Measurements on FeF3 (Fd-3m) find an ordered moment of 3.32 μB (for Fe, by neutron scattering). Measurements on FeF3 (R-3c) find a saturation magnetisation of 0.004 T (300 K). Within r2SCAN+U, cubic FeF₃ (space group Im3̄) is found to have a largest atomic moment of 4.08 μB, a magnetisation of 0.00 T and a lead of parallel spins over the best other order of -147.5 meV per magnetic atom.